Simulation summary

α-strontium metatantalate, Br-on-O substitution (Br_O) (site 2 of 4), 1 in 24 / DFT-PBEsol (remark: doubtful: the moment doesn't fit the electron count, so bands are partly filled on this k-mesh) / computed widest gap near the Fermi level: 2.767 eV / computed gap between filled and empty levels: 0.000 eV [experimental value: undoped SrTa2O6 (orthorhombic, Pnma): band gap 4.4 eV]
orthorhombic SnAlAgSe4 [No. 74] / SCAN / computed widest gap near the Fermi level: 0.264 eV / computed gap between filled and empty levels: 0.264 eV [experimental value: SnAlAgSe4 (tetragonal): band gap 1.85 eV]
orthorhombic SrZrO3 (strontium zirconium oxide) [No. 62], Se-on-O substitution (Se_O) (site 2 of 2), 1 in 24 / DFT-PBEsol / computed widest gap near the Fermi level: 2.891 eV / computed gap between filled and empty levels: 2.891 eV
trigonal Cd3Mg3S4Te2 [No. 156], neutral vacancy on the Cd sublattice (V_Cd) (next to 1 S and 3 Te), 48-atom cell / DD-r2SCANH (remark: doubtful: the moment doesn't fit the electron count, so bands are partly filled on this k-mesh) / computed widest gap near the Fermi level: 0.734 eV / computed gap between filled and empty levels: 0.000 eV / net spin moment of the cell: 1 μB / largest spin moment on one atom: 0.204 μB
SiGe [Pmm2], P substituting for Si (site 3 of 5), 1 in 16 / GFN1-xTB (tight binding) / computed widest gap near the Fermi level: 0.342 eV / computed gap between filled and empty levels: 0.000 eV [experimental value: Si0.5Ge0.5 (alloy, amorphous): optical gap 1.43 eV (film, hydrogenated a-Si,Ge:H, about 50 at.% Ge, magnetron sputtered, Tauc plot)]
rhombohedral Zn4CdMgS6 [No. 146] / hybrid DFT (HSE06) / computed widest gap near the Fermi level: 3.213 eV / computed gap between filled and empty levels: 3.213 eV
cubic CoLiC4O4 [No. 215], Ir-on-Co substitution (Ir_Co), 1 in 4 / DFT (r2SCAN) / computed widest gap near the Fermi level: 3.925 eV / computed gap between filled and empty levels: 3.925 eV
scheelite yttrium orthoniobate, Bi-on-Nb substitution (Bi_Nb), 1 in 8 / DD-RSH-CAM / computed widest gap near the Fermi level: 4.824 eV / computed gap between filled and empty levels: 4.824 eV [experimental value: undoped YNbO4 (C2/c): band gap 4.1 eV (powder, absorption edge and luminescence excitation)]